DFT results

Task: estimate the DFT (PBEsol) result for As2BiCd2SbSn2 in C2, No. 5.
Answer: volume 31.6 Å³ per atom

Task: estimate the rigid-ion Morse (force field) result for CaO8SnSrTi2 in Cm, No. 8.
Answer: volume 13.7 Å³ per atom

Q: What does r2SCAN meta-GGA give for Al3Ga2InP6 in P-4m2, No. 115?
A: The volume is 21.2 Å³ per atom.

Q: What does Stillinger-Weber (force field) give for CdHgS3SeZn2 in Pm, No. 6 (biaxial ε∥ = +1.2%, (001) plane)?
A: The volume is 23.4 Å³ per atom.

Q: What does rSCAN give for Cu2Sn3 in P-3m1, No. 164?
A: The volume is 21.0 Å³ per atom.

Task: estimate the PET-OMat-S (machine-learned potential) result for ZrPdGa in Cm.
Answer: volume 17.4 Å³ per atom

Task: estimate the r2SCAN meta-GGA result for FeNbV in Imma, No. 74 (biaxial ε∥ = +1.2%, (010) plane).
Answer: volume 13.9 Å³ per atom

Q: What does DFT (PBEsol) give for delta1-MoN?
A: The volume is 9.9 Å³ per atom.
In the lab, MoN (P63mc) shows a volume of 10.01 Å³/atom (diffraction).

Q: What does HISS give for CuPt2 in I4/mmm, No. 139?
A: The volume is 14.1 Å³ per atom.

Task: estimate the TM result for Rb2ZrF4Cl2 in C2/m.
Answer: volume 21.2 Å³ per atom

Task: estimate the DFT (PBEsol) result for MgLa2 in C2/c.
Answer: volume 30.5 Å³ per atom

Task: estimate the r2SCAN+D3(BJ)-ATM result for ScVO3 in R3c.
Answer: volume 10.7 Å³ per atom

Q: What does r2SCAN meta-GGA give for Mg3O5Sr2 in Immm, No. 71?
A: The volume is 12.9 Å³ per atom.

Q: What does rVV10 give for Sn3ZnO4 in Amm2 (-1% biaxial strain in the (001) plane)?
A: The volume is 18.2 Å³ per atom.

Q: What does r2SCAN+rVV10 give for Be3Zn3Se5Te in P3m1?
A: The volume is 20.7 Å³ per atom.

Q: What does r2SCAN meta-GGA give for Ga2Ru in Fddd, No. 70 (at a pressure of 3 GPa)?
A: The volume is 13.8 Å³ per atom.